First-principles data

DFT (r2SCAN) predicts that TlSrF3 (P4/nmm) has a calculated band-gap energy of 4.12 eV.

DFT (r2SCAN) predicts that RbAg4Sb2 (R-3m) has a magnetic moment per atom of 0.00 μB per atom.

r²SCAN+rVV10 predicts that RbS (Cmce) has a G of 6 GPa and an elastic modulus of 15 GPa.

r²SCAN linear response gives Rb7Pd6PtF21 (R-3) a Curie-Weiss temperature from linear response of -995 K.

DFT-PBE gives K2NaTlAs2 (Ibam) a formation energy from the elements of -0.38 eV atom⁻¹.

r²SCAN+U predicts that Co7O8 (I-4m2) has a formation energy from the elements of -1.10 eV atom⁻¹.

hybrid DFT (HSE06) gives NaAuF4 (I4/mcm) a calculated E_g (direct) of 4.45 eV, a crystallographic density D_x of 5.70 g/cm3 and a formation energy with respect to competing phases of -85 meV per atom. In experiments on it, the density is 5.88 g/cm³ (KBrF4 type, powder, X-ray density).

vdW-DF-cx predicts that Er(OH)2Cl (P21/m) has a mean atomic volume of 11.4 Å^3/atom. In the lab, Er(OH)2Cl (P21/m) shows a volume of 11.92 Å³/atom (140 K, diffraction).